First-principles data

Ta2MoS4Te2 (space group P3m1) | rev-vdW-DF2 | volume: 21.7 Å³ per atom
Ta2VPd9 (space group P4/mmm) | SevenNet-l3i5 (machine-learned potential) | shear modulus (Hill average): 59.89 GPa | Young's modulus (Hill average): 161.8 GPa | elastic constant C11: 247.1 GPa | elastic constant C12: 145.4 GPa | elastic constant C13: 150.6 GPa | elastic constant C33: 242.0 GPa
alpha-PbO2-type SnO2, biaxial ε_∥ = -4.5%, (100) plane | GGA-PBEsol | calculated band gap: 1.39 eV [experiment: SnO2 (Pbcn): band gap = 3.74 eV (film, optical transmission)]
BiTaO4 (space group Cmc2_1) | GGA-PBEsol | elastic Debye temperature: 352.7 K
ZrRuSi (space group Pnma) | PET-MAD-S 1.6 (machine-learned potential) | formation energy: -0.99 eV per atom
Pb3ZnS2Te2 (space group P3m1) | GGA-PBEsol | mean electron effective mass: 0.43 electron masses
MnIrO4 (space group C2/m) | HSE06+D3(BJ) (remark: doubtful) | calculated band gap: 0.00 eV
Zr2Pd2InBi (space group I-42d) | GGA-PBEsol | hole mass (harmonic mean over directions): 0.625 m_e | shear modulus (Hill average): 52.92 GPa | Young's modulus (Hill average): 138.7 GPa | elastic constant C11: 184.5 GPa | elastic constant C12: 91.33 GPa
LiMgIr4Sn4 (space group Pmm2) | GGA-PBEsol | volume: 18.3 Å³ per atom
Cs2PdTeO6 (space group P-3m1) | r²SCAN (remark: doubtful) | hole mass (harmonic mean over directions): 5.726 m_e
Y4PSe2S (space group P2/m) | MACE-MPA-0 (machine-learned potential) | lowest optical phonon at the zone centre (negative if imaginary): 87.66 cm⁻¹
Cs3KRb2Te6 (space group Imm2) | B1WC | calculated band gap: 1.53 eV
Zr8SiC3 (space group R-3m) | r²SCAN | reflectance at 589 nm: 46.13 % | refractive index at 589 nm: 2.434 | extinction coefficient at 589 nm: 2.506 | refractive index at 193 nm: 1.780 | extinction coefficient at 193 nm: 1.955
Li2MoF6 (space group P312) | MS-B86bl | formation energy: -2.52 eV per atom
Co2Pt2NiAl (space group C2/m), +3% uniaxial strain along [001], other dimensions held | GGA-PBEsol | density of states within about 0.2 eV of the Fermi level: 1.118 states/eV per atom | spin polarisation near the Fermi level: -59.46 % | largest spin moment on one atom: 1.578 μB | energy relative to the unstrained cell: 11.33 meV/atom | uniaxial stress, positive in tension: 9.421 GPa
CSi7 (space group P-4m2) | GFN1-xTB (tight binding) | volume: 18.8 Å³ per atom
Cu4S3 (space group I4_1/amd) | GGA-PBEsol | volume: 18.6 Å³ per atom
BiO2 (space group P42/mnm), started as Imma | MS-B86bl | density of states within about 0.4 eV of the Fermi level: 0.356 states/eV per atom | energy relative to the rutile structure: -1.45 meV/atom
Ru6AgCu (space group C2/m) | GGA-PBEsol | volume: 13.5 Å³ per atom
α-N (space group Pa-3) | HSE06+D3 | density: 1.093 g/cm³ | mean distance to the nearest neighbour: 1.102 Å | shortest distance from N to another atom: 1.102 Å [experiment: density = 1.035 g/cm³ (cubic, 4.35 K, X-ray)]
Hf3NbCN2 (space group Imm2) | DFT-LDA | density of states within about 0.2 eV of the Fermi level: 0.444 states/eV per atom
SrLa2Al2Ge4 (space group P-1), P-1 atomic arrangement | HSE | density of states within about 0.4 eV of the Fermi level: 0.322 states/eV per atom
ordered In0.6Al0.4Sb0.6As0.4 (space group Cm) | SevenNet-0+D3(BJ) (machine-learned potential) | volume: 29.7 Å³ per atom
YZnPb (space group P6_3/mmc), biaxial ε_∥ = -0.75%, (11-20) plane | r²SCAN+rVV10+SOC | volume: 23.3 Å³ per atom
Ta2SiSeTe (space group P3m1), -2% uniaxial deformation along [1-100] | r²SCAN+D3(BJ) | calculated band gap: 0.00 eV
CsRbMg2SbP (space group P-3m1) | SOGGA | formation energy: -0.35 eV per atom
CaNiN (space group P4_2/mmc) | HSE | bulk modulus: 116 GPa
Zr6N (space group P-31m), +1% uniaxial strain along [11-20], other dimensions held | DFT-LDA | density of states within about 0.2 eV of the Fermi level: 0.943 states/eV per atom
BaCaZr2O6 (space group Amm2) | DFT-LDA (remark: doubtful: it includes the strain energy of another functional's geometry) | formation energy: -3.61 eV per atom
CaSiF6 (space group R-3), -1% uniaxial strain along [0001] | GGA-PBEsol (remark: doubtful: the pseudopotential, basis or grid may have caused an error) | energy relative to the unstrained cell: 0.193 meV/atom
TiSHBr (space group R3m) | HSE06+D3 | calculated band gap: 1.90 eV
CaTl2MoWO8 (space group R3m) | r²SCAN | calculated smallest direct gap: 3.802 eV